DFT results

1. Si5C3 [P-43m], +1.5% biaxial strain in the (001) plane: DFT (PBE) lowest optical phonon at the zone centre (negative if imaginary) 245.9 cm⁻¹
2. GeInGaS4 [I-4m2]: PET-MAD-S 1.6 (machine-learned potential) lowest optical phonon at the zone centre (negative if imaginary) -154.7 cm⁻¹
3. 2H-ScCuO2, under biaxial strain of +2.4% in the (10-10) plane: rigid-ion Morse (force field) lowest optical phonon at the zone centre (negative if imaginary) 31.41 cm⁻¹
4. rhombohedral Ru3Fe3S8 [No. 166]: MACE-MPA-0 (machine-learned potential) lowest optical phonon at the zone centre (negative if imaginary) -164.9 cm⁻¹
5. rhombohedral KO3Br [No. 160]: DFT (PBE) lowest optical phonon at the zone centre (negative if imaginary) 66.79 cm⁻¹, mean electronic relative permittivity 2.721, long-wavelength refractive index (mean over directions) 1.650, birefringence (extraordinary less ordinary index) -0.141 [lab value: refractive index 1.678 (powder, at 589 nm, in the basal plane, grain immersion)]
6. CaCd2As2 [P-3m1], -1% biaxial strain in the (0001) plane: PBEsol+D3 lowest optical phonon at the zone centre (negative if imaginary) 72.39 cm⁻¹
7. tetragonal AgCu2AuSn2 [No. 107]: PET-MAD-S 1.6 (machine-learned potential) lowest optical phonon at the zone centre (negative if imaginary) 41.28 cm⁻¹
8. Sb2Te3 [R-3m]: PBE+D3(BJ) lowest optical phonon at the zone centre (negative if imaginary) 52.22 cm⁻¹
9. hexagonal TaAl [No. 187]: PET-OMat-S (machine-learned potential) lowest optical phonon at the zone centre (negative if imaginary) 205.8 cm⁻¹
10. h-MgO: SevenNet-0 (machine-learned potential) lowest optical phonon at the zone centre (negative if imaginary) 271.3 cm⁻¹
11. WMoSe6 [P4/mmm]: PET-OMAD-S (machine-learned potential) lowest optical phonon at the zone centre (negative if imaginary) -72.07 cm⁻¹
12. cubic Sc3NbN4 [No. 221]: PET-OMAD-S (machine-learned potential) lowest optical phonon at the zone centre (negative if imaginary) 226.6 cm⁻¹
13. cubic WS3 [No. 221], under biaxial strain of -2.4% in the (111) plane: optB88-vdW (remark: doubtful) lowest optical phonon at the zone centre (negative if imaginary) -34.60 cm⁻¹
14. cubic Au3Pb [No. 225]: PET-OMat-S (machine-learned potential) lowest optical phonon at the zone centre (negative if imaginary) 62.19 cm⁻¹
15. orthorhombic HfTi2WO8 [No. 44]: MACE-MPA-0 (machine-learned potential) lowest optical phonon at the zone centre (negative if imaginary) 50.92 cm⁻¹
16. t-ZrO2, under biaxial strain of -1.2% in the (110) plane: DFT (PBE) lowest optical phonon at the zone centre (negative if imaginary) 92.92 cm⁻¹, mean electronic relative permittivity 5.516, long-wavelength refractive index (mean over directions) 2.349 [lab value: ZrO2 (tetragonal, P42/nmc): refractive index 2.05 (film, visible region, approximate); unstrained ZrO2 (tetragonal, P42/nmc): electronic permittivity 4.9 (average over directions)]